Calculated properties

[r2SCAN+D3(BJ)] CaPS2Br (space group #12): calculated density = 2.866 g/cm^3, ⟨dNN⟩ = 2.419 Å, unit-cell parameter a = 13.54 Å, unit-cell parameter b = 3.721 Å, lattice constant c = 9.902 Å, conventional-cell β = 92.37 degrees
[GGA-PBEsol] Na2CdGeSe3S (space group Cm): calculated density = 4.525 g/cm^3, ⟨dNN⟩ = 2.513 Å, unit-cell parameter a = 6.621 Å, unit-cell parameter b = 10.61 Å, lattice constant c = 6.137 Å, conventional-cell β = 121.6 degrees
[GGA-PBEsol] hexagonal close-packed metallic silver: calculated density = 10.73 g/cm^3, ⟨dNN⟩ = 2.867 Å, unit-cell parameter a = 2.870 Å, lattice constant c = 4.679 Å, average Ag-site bond length (12 nearest neighbors) = 2.868 Å [expt.: a = 2.93, c = 4.79 Å (diffraction); Ag (cubic close-packed, Fm-3m): density 10.5 g/cm³]
[HSE] KBa2O6I (space group #225): calculated density = 5.533 g/cm^3, ⟨dNN⟩ = 2.166 Å, unit-cell parameter a = 8.636 Å, average K-site bond length (6 nearest neighbors) = 2.451 Å
[r2SCAN+D3(BJ)] Sn3Se4Te2 (space group #156): calculated density = 6.043 g/cm^3, ⟨dNN⟩ = 2.778 Å, unit-cell parameter a = 3.918 Å, lattice constant c = 19.16 Å, average Sn-site bond length (6 nearest neighbors) = 2.795 Å
[r²SCAN] cadmium gallium telluride (space group #111): calculated density = 5.520 g/cm^3, ⟨dNN⟩ = 2.681 Å, unit-cell parameter a = 6.005 Å, lattice constant c = 6.359 Å, average Te-site bond length (3 nearest neighbors) = 2.711 Å [expt.: CdGa2Te4 (defect chalcopyrite, I-4): density 5.77 g/cm³]
[r²SCAN] Nb6GePt (space group #200): calculated density = 9.966 g/cm^3, ⟨dNN⟩ = 2.644 Å, unit-cell parameter a = 5.161 Å, average Ge-site bond length (12 nearest neighbors) = 2.889 Å
[r²SCAN] BeZnGe2Sb3P (space group #1): calculated density = 5.200 g/cm^3, ⟨dNN⟩ = 2.363 Å, unit-cell parameter a = 5.808 Å, unit-cell parameter b = 5.833 Å, lattice constant c = 7.091 Å, average Ge-site bond length (4 nearest neighbors) = 2.578 Å
[r²SCAN] TiNbAlN (space group #187): calculated density = 5.560 g/cm^3, ⟨dNN⟩ = 2.288 Å, unit-cell parameter a = 3.002 Å, lattice constant c = 13.91 Å, average Nb-site bond length (3 nearest neighbors) = 2.191 Å
[r²SCAN] ordered ZnSi0.75Ge0.25N2 (space group #1): calculated density = 5.228 g/cm^3, ⟨dNN⟩ = 1.820 Å, unit-cell parameter a = 5.062 Å, unit-cell parameter b = 5.286 Å, lattice constant c = 6.297 Å, mean separation ⟨d⟩ between silicon and its 4 closest neighbors = 1.749 Å
[r²SCAN] HfPd2Ni (space group I4/mmm): calculated density = 12.51 g/cm^3, ⟨dNN⟩ = 2.759 Å, unit-cell parameter a = 3.902 Å, lattice constant c = 7.845 Å, average Ni-site bond length (12 nearest neighbors) = 2.764 Å
[HSE] K2CuAuO4 (space group #38): calculated density = 4.453 g/cm^3, ⟨dNN⟩ = 2.058 Å, lattice constant c = 11.79 Å, average distance from the K site to the atoms in its nearest-neighbour shell = 2.916 Å
[r²SCAN] MoCu3 (space group #221) (remark: not the ground state): calculated density = 9.139 g/cm^3, ⟨dNN⟩ = 2.640 Å, unit-cell parameter a = 3.734 Å, average Cu-site bond length (12 nearest neighbors) = 2.640 Å
[r²SCAN] ordered Mg0.25Zn0.25Cd0.5Te (space group #6): calculated density = 5.166 g/cm^3, ⟨dNN⟩ = 2.735 Å, unit-cell parameter a = 7.449 Å, unit-cell parameter b = 4.529 Å, lattice constant c = 7.860 Å, conventional-cell β = 90.09 degrees
[r²SCAN] LaIrIn5 (space group #123): calculated density = 8.863 g/cm^3, ⟨dNN⟩ = 2.934 Å, unit-cell parameter a = 4.718 Å, lattice constant c = 7.618 Å, average Ir-site bond length (8 nearest neighbors) = 2.778 Å [expt.: a = 4.69 Å (single crystal, single-crystal X-ray diffraction)]
[GGA-PBEsol] BaS2 (space group I4/mmm): calculated density = 4.090 g/cm^3, ⟨dNN⟩ = 2.465 Å, unit-cell parameter a = 4.255 Å, average distance from the S site to the atoms in its nearest-neighbour shell = 2.104 Å [expt.: BaS2 (YbS2 type, C2/c): density 3.84 g/cm³ (single crystal, X-ray density, X-ray diffraction)]